Calculated properties

HgZn3S2Se2 (space group R3m), -1% biaxial strain in the (0001) plane by HSE06 hybrid DFT -> unit-cell edge length a 3.956 Å, cell length c 40.03 Å, crystallographic density Dx 5.683 g/cm3, mean nearest-neighbour distance 2.409 Å, minimum first-shell distance around S 2.339 Å, maximum distance from S to its first-shell neighbors 2.399 Å
C14H16Cl2N2O6 (space group P-1) by r2SCAN+D3(BJ) -> unit-cell edge length a 4.932 Å, unit-cell parameter b 7.194 Å, cell length c 11.75 Å, crystallographic density Dx 1.673 g/cm3, mean nearest-neighbour distance 1.161 Å, minimum first-shell distance around N 1.019 Å; vs experiment: a = 4.966, b = 7.477, c = 11.845 Å (single crystal, 180 K, single-crystal X-ray diffraction, on the paper's own axes)
monoclinic Br2Ga (space group Cm) by r2SCAN+rVV10 -> unit-cell edge length a 7.976 Å, unit-cell parameter b 9.589 Å, cell length c 6.301 Å, crystallographic density Dx 3.925 g/cm3, mean nearest-neighbour distance 2.460 Å, interaxial angle β in the conventional cell 126.3 deg; vs experiment: Br2Ga (phase not stated): density 3.46 g/cm³
monoclinic CdLi2S2Se2Si (space group Cc), -0.75% biaxial strain in the (001) plane by r2SCAN meta-GGA -> unit-cell edge length a 11.15 Å, unit-cell parameter b 7.878 Å, cell length c 7.975 Å, crystallographic density Dx 3.568 g/cm3, mean nearest-neighbour distance 2.291 Å, minimum first-shell distance around Li 2.366 Å
monoclinic PdSe3SnTe (space group P2_1), -1% uniaxial strain along [010] by r2SCAN meta-GGA -> unit-cell edge length a 6.593 Å, unit-cell parameter b 6.094 Å, cell length c 7.948 Å, crystallographic density Dx 6.132 g/cm3, mean nearest-neighbour distance 2.544 Å, minimum first-shell distance around Pd 2.443 Å
orthorhombic ClGaS (space group Amm2), +0.75% biaxial strain in the (001) plane by HSE06+D3 -> unit-cell edge length a 3.612 Å, unit-cell parameter b 7.168 Å, cell length c 6.602 Å, crystallographic density Dx 2.667 g/cm3, mean nearest-neighbour distance 2.145 Å, minimum first-shell distance around Cl 2.123 Å
triclinic C4H5N3Se (space group P-1), at 1.5 GPa by r2SCAN+D3(BJ) -> unit-cell edge length a 6.275 Å, unit-cell parameter b 6.448 Å, cell length c 6.758 Å, crystallographic density Dx 2.249 g/cm3, mean nearest-neighbour distance 1.186 Å, minimum first-shell distance around N 1.028 Å
CaSnCl4 (space group C2/m), +3.6% biaxial strain in the (100) plane by r2SCAN+rVV10 -> unit-cell edge length a 13.13 Å, unit-cell parameter b 4.279 Å, cell length c 7.525 Å, crystallographic density Dx 2.855 g/cm3, mean nearest-neighbour distance 2.792 Å, minimum first-shell distance around Ca 2.767 Å
tetragonal Al2NiTi (space group P4/mmm) by r2SCAN meta-GGA -> unit-cell edge length a 2.846 Å, cell length c 6.825 Å, crystallographic density Dx 4.822 g/cm3, mean nearest-neighbour distance 2.560 Å
orthorhombic AgCuIr4 (space group Amm2), -1.2% uniaxial strain along [010] by r2SCAN meta-GGA -> unit-cell edge length a 4.503 Å, unit-cell parameter b 7.949 Å, cell length c 4.770 Å, crystallographic density Dx 18.29 g/cm3, mean nearest-neighbour distance 2.604 Å, minimum first-shell distance around Ag 2.677 Å
trigonal Al4AsP2Sb (space group P3m1) by r2SCAN meta-GGA -> unit-cell edge length a 4.016 Å, cell length c 13.26 Å, crystallographic density Dx 3.285 g/cm3, mean nearest-neighbour distance 2.430 Å
tetragonal Al4Co5Ta (space group P4/mmm), at 6 GPa by r2SCAN meta-GGA -> unit-cell edge length a 2.770 Å, cell length c 14.90 Å, crystallographic density Dx 8.477 g/cm3, mean nearest-neighbour distance 2.431 Å, minimum first-shell distance around Al 2.404 Å, maximum distance from Al to its first-shell neighbors 2.438 Å
PbIn2SnO6 (space group R-3) by HSE06 hybrid DFT -> unit-cell edge length a 5.552 Å, cell length c 17.76 Å, crystallographic density Dx 6.846 g/cm3, mean nearest-neighbour distance 2.148 Å, minimum first-shell distance around Pb 2.588 Å, maximum distance from Pb to its first-shell neighbors 2.588 Å
orthorhombic B6CaCrV (space group Imm2) by r2SCAN meta-GGA -> unit-cell edge length a 3.053 Å, unit-cell parameter b 6.687 Å, cell length c 8.276 Å, crystallographic density Dx 4.086 g/cm3, mean nearest-neighbour distance 1.959 Å, minimum first-shell distance around V 2.156 Å
Nb4CrFeB4 (space group P4/m) by DFT (PBEsol) -> unit-cell edge length a 5.864 Å, cell length c 3.239 Å, crystallographic density Dx 7.792 g/cm3, mean nearest-neighbour distance 2.155 Å
orthorhombic SeTeZr (space group I2_12_12_1), +0.5% uniaxial strain along [010] by HSE06 hybrid DFT -> unit-cell edge length a 6.362 Å, unit-cell parameter b 6.478 Å, cell length c 11.32 Å, crystallographic density Dx 4.238 g/cm3, mean nearest-neighbour distance 2.603 Å, minimum first-shell distance around Se 2.530 Å
orthorhombic Ni3Ti2 (space group Cmcm), +2% uniaxial strain along [100] by r2SCAN meta-GGA -> unit-cell edge length a 13.53 Å, unit-cell parameter b 4.388 Å, cell length c 4.291 Å, crystallographic density Dx 7.086 g/cm3, mean nearest-neighbour distance 2.452 Å, minimum first-shell distance around Ni 2.426 Å
NbWMo (space group C2/m) by r2SCAN meta-GGA -> unit-cell edge length a 9.606 Å, unit-cell parameter b 4.523 Å, cell length c 5.563 Å, crystallographic density Dx 12.54 g/cm3, mean nearest-neighbour distance 2.755 Å, interaxial angle β in the conventional cell 125.3 deg
CuHg2InS4 (space group Cm), -2.4% biaxial strain in the (100) plane by r2SCAN meta-GGA -> unit-cell edge length a 15.25 Å, unit-cell parameter b 3.942 Å, cell length c 6.792 Å, crystallographic density Dx 6.422 g/cm3, mean nearest-neighbour distance 2.386 Å, minimum first-shell distance around S 2.272 Å
C3Te2 (space group Cmce) by r2SCAN+D3(BJ) (remark: doubtful) -> unit-cell edge length a 6.532 Å
orthorhombic B2CaS4 (space group Cccm) by r2SCAN meta-GGA -> unit-cell edge length a 5.177 Å, unit-cell parameter b 9.857 Å, cell length c 9.884 Å, crystallographic density Dx 2.502 g/cm3, mean nearest-neighbour distance 2.073 Å
trigonal CdPb5Se3Te3 (space group P3m1) by HSE06 hybrid DFT -> unit-cell edge length a 4.431 Å, cell length c 21.67 Å, crystallographic density Dx 7.968 g/cm3, mean nearest-neighbour distance 3.096 Å, minimum first-shell distance around Pb 3.080 Å, maximum distance from Pb to its first-shell neighbors 3.251 Å
tetragonal As2NbSi2Zr (space group P4mm) by DFT (PBEsol) -> unit-cell edge length a 3.519 Å, cell length c 8.094 Å, crystallographic density Dx 6.462 g/cm3, mean nearest-neighbour distance 2.635 Å
Ru4CoPtAl6 (space group P4/mmm) by r2SCAN meta-GGA -> unit-cell edge length a 2.983 Å, cell length c 17.69 Å, crystallographic density Dx 8.652 g/cm3, mean nearest-neighbour distance 2.549 Å, minimum first-shell distance around Pt 2.666 Å, maximum distance from Pt to its first-shell neighbors 2.994 Å
trigonal Hf2N4Zr3 (space group P-3m1), -1.5% biaxial strain in the (0001) plane by r2SCAN meta-GGA -> unit-cell edge length a 3.172 Å, cell length c 13.36 Å, crystallographic density Dx 9.799 g/cm3, mean nearest-neighbour distance 2.252 Å, minimum first-shell distance around Hf 2.215 Å, maximum distance from Hf to its first-shell neighbors 2.232 Å
tetragonal Cu2GeTe4Zn (space group I-4), at 1.5 GPa by r2SCAN meta-GGA -> unit-cell edge length a 5.972 Å, cell length c 11.88 Å, crystallographic density Dx 6.076 g/cm3, mean nearest-neighbour distance 2.557 Å, minimum first-shell distance around Cu 2.532 Å, maximum distance from Cu to its first-shell neighbors 2.556 Å; vs experiment: Cu2GeTe4Zn (stannite, I-42m) at ambient pressure: density 6.067 g/cm³ (300 K, X-ray)
rosiaite-type O6PbSb2 by DFT (PBEsol) -> unit-cell edge length a 5.334 Å, cell length c 5.366 Å, crystallographic density Dx 6.866 g/cm3, mean nearest-neighbour distance 2.070 Å, minimum first-shell distance around Pb 2.555 Å, maximum distance from Pb to its first-shell neighbors 2.555 Å; vs experiment: a = 5.3, c = 5.37 Å (O6PbSb2 type)
tetragonal IrTa2 (space group I4/mmm), -1% uniaxial strain along [001] by r2SCAN meta-GGA -> unit-cell edge length a 2.901 Å, cell length c 11.99 Å, crystallographic density Dx 18.24 g/cm3, mean nearest-neighbour distance 2.780 Å, minimum first-shell distance around Ir 2.780 Å, maximum distance from Ir to its first-shell neighbors 2.901 Å
Ba3Ga4Ge2 (space group C2/m), -0.75% biaxial strain in the (001) plane by r2SCAN meta-GGA -> unit-cell edge length a 12.62 Å, unit-cell parameter b 4.339 Å, cell length c 9.139 Å, crystallographic density Dx 5.552 g/cm3, mean nearest-neighbour distance 2.831 Å, minimum first-shell distance around Ba 3.508 Å
monoclinic C34H16 (space group P2_1/c), -2.25% biaxial strain in the (001) plane by HSE06+D3 -> unit-cell edge length a 11.26 Å, unit-cell parameter b 5.057 Å, cell length c 16.16 Å, crystallographic density Dx 1.532 g/cm3, mean nearest-neighbour distance 1.197 Å, minimum first-shell distance around C 1.080 Å
c-In2O3, -0.75% biaxial strain in the (111) plane by r2SCAN meta-GGA -> unit-cell edge length a 10.15 Å, crystallographic density Dx 7.049 g/cm3, mean nearest-neighbour distance 2.136 Å, minimum first-shell distance around In 2.124 Å, maximum distance from In to its first-shell neighbors 2.249 Å, ε⊥ (normal to the (111) plane) 0.742 %; vs experiment: unstrained In2O3 (C-rare earth, Ia-3): a = 10.117 Å (298 K); unstrained In2O3 (cubic, Ia-3): density 7.18 g/cm³ (298 K)
tetragonal Fe3Ta2Zr (space group P4/mmm), -1.2% biaxial strain in the (001) plane by DFT (PBEsol) -> unit-cell edge length a 3.005 Å, cell length c 9.432 Å, crystallographic density Dx 12.10 g/cm3, mean nearest-neighbour distance 2.600 Å, minimum first-shell distance around Fe 2.553 Å, maximum distance from Fe to its first-shell neighbors 3.005 Å